Ga2Ru (Fddd) was studied in r²SCAN, where its electronic permittivity by r2SCAN equals 24.65. Ruddlesden-Popper Ti2Ca3O7 was studied in r²SCAN, where its electronic permittivity by r2SCAN equals 4.88. SnBaS3 (Pnma) was studied in r²SCAN, where its electronic permittivity by r2SCAN equals 6.81. Within r²SCAN, Al2GaP3 (Cc) is found to have an electronic permittivity by r2SCAN of 7.95. AuBiO2 (Cmcm) was studied in r²SCAN, where its electronic permittivity by r2SCAN equals 6.73. Cd3ZnSe4 (P-43m) was studied in r²SCAN, where its electronic permittivity by r2SCAN equals 6.55. Within r²SCAN, Ta2Cu3Tl3S8 (C2) is found to have an electronic permittivity by r2SCAN of 5.97. Al4B6O15 (R3) was studied in r²SCAN, where its electronic permittivity by r2SCAN equals 2.59. defect chalcopyrite zinc indium selenide was studied in r²SCAN, where its electronic permittivity by r2SCAN equals 6.87. Measurements on ZnIn2Se4 (I-4) find an electronic permittivity of 6.84 (film, nanostructure, transmittance and reflectance). Ga2Ag2SeS3 (C2) was studied in r²SCAN, where its electronic permittivity by r2SCAN equals 6.59. TaCu2RbTe4 (Ama2) was studied in r²SCAN, where its electronic permittivity by r2SCAN equals 6.90. BeZn3Se4 (I-42m) was studied in r²SCAN, where its electronic permittivity by r2SCAN equals 6.18.